Simulation summary

GGA-PBEsol predicts that Al4Sb3As [R-3m] (at 1.5 GPa) has a density of states within about 0.2 eV of the Fermi level of 0.404 states/eV per atom.

GGA-PBEsol predicts that lanthanum indium selenide (LaInSe$_2$) [R$\bar{3}$m] has an elastic Debye temperature of 198.8 K.

LAK gives Ba$_4$P$_2$IBr [P2/m] a volume of 40.1 Å³/atom.

HSE06 gives CdN6 [C2] (-2.4% uniaxial strain along [100]) a calculated band gap of 3.45 eV.

r²SCAN+SOC gives indium gold antimonide (InAu$_2$Sb) [Pm] a density of states within about 0.2 eV of the Fermi level of 0.386 states/eV per atom and a mean Fermi velocity of 9.073 10⁵ m/s.

r²SCAN+SOC gives tantalum gallium carbide (Ta$_3$GaC$_2$) [P6$_3$/mmc] a calculated band gap of 0.00 eV.

HSE06 gives PbCuSeTe [Pmc2$_1$] (on the lattice of SnPbSeTe) a density of states within about 0.4 eV of the Fermi level of 0.659 states/eV per atom.

r²SCAN+D3(BJ) predicts that CdI2-type SiS$_2$ (-0.5% uniaxial strain along [11-20]) (remark: without LO-TO splitting) has a highest zone-center phonon frequency of 581 cm-1. In the lab, unstrained SiS2 (bulk chain structure of edge-sharing tetrahedra, Ibam) shows a highest zone-centre phonon of 630 cm⁻¹ (Raman).

GGA-PBEsol predicts that AlLiNaKH$_6$ [F$\bar{4}$3m] (remark: doubtful: the cell and its end members may not have kept one structure) has an energy of mixing from K2LiAlH6 and Na2LiAlH6 in the Fm-3m structure of 5.300 meV/atom.

MACE-MPA-0 (machine-learned potential) predicts that lanthanum tantalum germanide (LaTa$_2$Ge$_2$) [I4/mmm] has a lowest optical phonon at the zone centre (negative if imaginary) of 108.9 cm⁻¹.

LDA gives bismuth gold telluride (BiAuTe$_2$) [R$\bar{3}$m] a calculated smallest direct gap of 0.889 eV.

GGA-PBEsol gives intermetallic PtNi$_5$ [P4/mmm] a formation energy of 0.01 eV/atom.

HSE06 predicts that Sb$_3$AlN$_3$As [Pm] has a lowest optical phonon at the zone centre (negative if imaginary) of -163.6 cm⁻¹.

HSE06 predicts that TlCdSbTe [R3m] has a formation energy of -0.23 eV/atom.

LDA predicts that intermetallic NbMn$_4$Cd [F$\bar{4}$3m] has a density of states within about 0.2 eV of the Fermi level of 1.491 states/eV per atom, a spin polarisation near the Fermi level of 17.56 % and a largest spin moment on one atom of 0.227 μB.

r²SCAN gives intermetallic W$_2$Ag$_2$CuAl$_3$ [P4mm] a volume of 15.1 Å³/atom.

GGA-PBEsol gives intermetallic TaNb$_2$W$_2$Mo [Cmmm] a bulk modulus of 248 GPa.

r²SCAN predicts that silver palladium hydride (AgPdH$_3$) [P6$_3$/mmc] (remark: without LO-TO splitting) has a highest zone-center phonon frequency of 1440 cm-1.

SevenNet-l3i5 (machine-learned potential) predicts that intermetallic Ca$_2$Ni$_3$Sn [R$\bar{3}$m] has a volume of 17.9 Å³/atom.

PET-OMat-S (machine-learned potential) gives Zr2NiIn [P4/mmm] (remark: without LO-TO splitting) a highest zone-center phonon frequency of 158 cm-1.

rev-vdW-DF2 predicts that bismuth indium oxide (BiInO$_3$) [Cm] has a volume of 16.1 Å³/atom. Experiment gives BiInO3 (Pna21) a volume of 13.99 Å³/atom (diffraction).

optB88-vdW gives intermetallic BaMgAl$_2$Ga [F222] a density of states within about 0.4 eV of the Fermi level of 0.382 states/eV per atom.

HSE06 gives CuAg$_2$PSe$_4$ [I$\bar{4}$] a volume of 23.6 Å³/atom.

AM05 gives barium ruthenium arsenide (BaRuAs) [P4/nmm] (remark: doubtful: it relaxed to a cell whose proportions differ from the given one's by over 8%) a lowest optical phonon at the zone centre (negative if imaginary) of 76.20 cm⁻¹.